Computed values

monoclinic Pd3Zn3SnGe (No. 6)
functional: PBEsol
formation energy: -0.34 eV per atom

monoclinic Ga6PAs2Sb3 (No. 6)
functional: PBEsol
calculated band-gap energy: 0.00 eV

RhCo2Ag (P3m1)
functional: r2SCAN
remark: doubtful: it includes the strain energy of another functional's geometry
formation energy: 0.18 eV per atom

hexagonal ordered GaTe0.5Se0.5 (No. 187), at 2 GPa
functional: PBE0@PBE
calculated lowest direct bandgap: 1.411 eV
expt.: GaTe0.5Se0.5 (alloy, monoclinic, C2/m): band gap = 1.8 eV (nanostructure, photoluminescence)